DFT results

With DFT-LDA, we obtain for 12.5% Si-substituted polar orthorhombic ZrO2 (Pca21) with layer-by-layer dopant filling of adjacent cation planes normal to a (Zr28Si4O64 periodic cell, no epitaxial constraint, relaxed lattice) (remark: not checked against measurements) a cell parameter a of 5.144 Å, a b-axis length of 4.975 Å and a cell length c of 5.012 Å.

Calculations on Pca2₁ Hf0.5Zr0.5O2 with 6.25% Lu on cation sites, compensated by vacancies on 1.56% of O sites ((001) layer biaxially strained by -2%, one Hf15Zr15Lu2O63 quasirandom cell, no configurational averaging) with r2SCAN meta-GGA (remark: not checked against measurements) yield a cell parameter a of 5.166 Å, a b-axis length of 4.960 Å and a cell length c of 5.168 Å.

With r2SCAN meta-GGA, we obtain for Pca2₁ HfO2 with 6.25% Yb on cation sites, compensated by vacancies on 1.56% of O sites (fully relaxed, single Hf30Yb2O63 SQS) (remark: not checked against measurements) a cell parameter a of 5.256 Å, a b-axis length of 5.042 Å and a cell length c of 5.084 Å.

With r2SCAN meta-GGA, we obtain for gadolinium-doped Al0.67Sc0.33N, hexagonal BN-like polymorph with planarity enforced, 8.33% cation-site doping (fully relaxed, single Al28Sc16Gd4N48 SQS) (remark: not checked against measurements) a cell parameter a of 3.495 Å and a cell length c of 4.405 Å.

With r2SCAN+rVV10, we obtain for w-Al0.917Ga0.083N with a 180° domain wall on (11-20) ({11-20} inversion domain boundary, 240 sites, one random draw of the alloy disorder) a unit-cell parameter a in the single-domain state of 3.109 Å and a cell length c (monodomain) of 4.993 Å.

Calculations on Ta2OsB2 (P4/mnc, #128) with r2SCAN meta-GGA yield a unit-cell edge length a of 5.880 Å and a cell length c of 6.861 Å.

With r2SCAN meta-GGA, we obtain for chromium-doped AlN, hexagonal BN-like polymorph with planarity enforced, 50% cation-site doping (fully relaxed, single Al24Cr24N48 SQS) (remark: not checked against measurements) a cell parameter a of 3.382 Å and a cell length c of 4.132 Å.

Calculations on layered hexagonal (held flat) AlN (clamped to the wurtzite phase's (0001) plane at -1% biaxial strain) with DFT-LDA (remark: not checked against measurements) yield a cell parameter a of 3.057 Å and a cell length c of 4.394 Å.

With HSE06 hybrid DFT, we obtain for wurtzite-structure Al0.67Sc0.33N with 16.7% of its cation sites occupied by Gd (fully relaxed, single Al24Sc16Gd8N48 SQS) (remark: not checked against measurements) a cell parameter a of 3.404 Å and a cell length c of 5.067 Å.

Calculations on PtPb3Bi (P42/mnm) with r2SCAN meta-GGA (remark: without dispersion, so weakly bound layers or chains may lie too far apart) yield a unit-cell edge length a of 11.538 Å and a cell length c of 4.168 Å.

Calculations on Nb7Ru6B8 (P6/m, #175) with r2SCAN meta-GGA yield a unit-cell edge length a of 9.541 Å and a cell length c of 3.116 Å.

Calculations on polar orthorhombic (Pca21) HfO2 with Gd on 12.5% of the cation sites, Ti on 6.25% of the cation sites and compensating vacancies on 3.12% of the O sites (stress-free, one quasi-random Hf26Gd4Ti2O62 cell) with DFT (PBEsol) (remark: not checked against measurements; the polar phase is strongly distorted) yield a cell parameter a of 5.207 Å, a b-axis length of 5.076 Å and a cell length c of 5.085 Å.

With DFT (PBEsol), we obtain for NiCuSb2 (P-3m1, #164) a unit-cell edge length a of 4.044 Å and a cell length c of 5.049 Å. Experimentally, it has a = 4.051, c = 5.138 Å (diffraction).

With r2SCAN+rVV10, we obtain for calcium- and silicon-codoped wurtzite GaN, with 25% and 25% of cation sites occupied, respectively (fully relaxed, single Ga24Ca12Si12N48 SQS) (remark: not checked against measurements) a cell parameter a of 3.279 Å and a cell length c of 5.173 Å.

With r2SCAN meta-GGA, we obtain for scandium-doped AlN, hexagonal BN-like polymorph with planarity enforced, 33.3% cation-site doping (ε_xx = ε_yy = -3% referred to the wurtzite phase's (0001) plane, one SQS realization, Al32Sc16N48) (remark: not checked against measurements) a cell parameter a of 3.166 Å and a cell length c of 4.685 Å.

Calculations on polar o-ZrO2 co-doped on the cation sublattice with In (6.25%) and Ta (6.25%) (fully relaxed, single Zr28In2Ta2O64 SQS) with r2SCAN+rVV10 (remark: not checked against measurements) yield a cell parameter a of 5.268 Å, a b-axis length of 5.052 Å and a cell length c of 5.080 Å.

With r2SCAN meta-GGA, we obtain for Ni2Ga (P6_3/mmc, #194) (remark: the lattice has imaginary phonons at 295 K in one or more functionals) a unit-cell edge length a of 3.998 Å and a cell length c of 4.961 Å. Experimentally, it has a = 3.99, c = 4.97 Å (B8).

With HSE06 hybrid DFT, we obtain for calcium- and hafnium-codoped wurtzite Al0.67Sc0.33N, with 2.08% and 2.08% of cation sites occupied, respectively (fully relaxed, single Al30Sc16HfCaN48 SQS) (remark: not checked against measurements) a cell parameter a of 3.290 Å and a cell length c of 5.001 Å.

With DFT (PBEsol), we obtain for polar o-ZrO2 co-doped on the cation sublattice with Zn (3.12%) and W (3.12%) (fully relaxed, single Zr30ZnWO64 SQS) (remark: not checked against measurements) a cell parameter a of 5.253 Å, a b-axis length of 5.043 Å and a cell length c of 5.066 Å.

With r2SCAN meta-GGA, we obtain for indium-doped Ga0.75Sc0.25N, hexagonal BN-like polymorph with planarity enforced, 12.5% cation-site doping (fully relaxed, single Ga30Sc12In6N48 SQS) (remark: not checked against measurements) a cell parameter a of 3.466 Å and a cell length c of 4.655 Å.

With r2SCAN meta-GGA, we obtain for wurtzite GaN with Be on 4.17% of the cation sites and O on 4.17% of the anion sites (fully relaxed, single Ga46Be2N46O2 SQS) (remark: not checked against measurements) a cell parameter a of 3.174 Å and a cell length c of 5.158 Å.

With r2SCAN+rVV10, we obtain for cadmium-doped ZnO, rocksalt phase, doping level 25% of cation sites (fully relaxed, single Zn36Cd12O48 SQS) (remark: not checked against measurements) a cell parameter a of 4.376 Å.

With r2SCAN+rVV10, we obtain for rutile TiO2 with 1 Sb for Ti and 1 N for O in 8 formula units (lowest arrangement found, stress-free, space group Imm2, the ideal rutile cell's axes a ≤ b) (remark: not checked against measurements) a lattice parameter along the a axis of 4.607 Å, a cell length b of 4.607 Å, a unit-cell dimension c of 2.986 Å, a cell volume per formula unit of 31.69 Å³ and a maximum deviation from 90° of the angles between lattice vectors of 0.2 degrees.

Calculations on BaZrO3 (perovskite) (coherently strained (111) film, biaxial ε_∥ = +2%, R-3c symmetry, referred to pseudocubic axes with c ≥ b ≥ a) with DFT (PBEsol) (remark: not checked against measurements) yield a lattice parameter along the a axis of 4.214 Å, a cell length b of 4.214 Å, a unit-cell dimension c of 4.214 Å, a cell volume per formula unit of 74.75 Å³, an average M–X–M angle between connected octahedra of 172.1 degrees and a maximum deviation from 90° of the angles between lattice vectors of 1.3 degrees.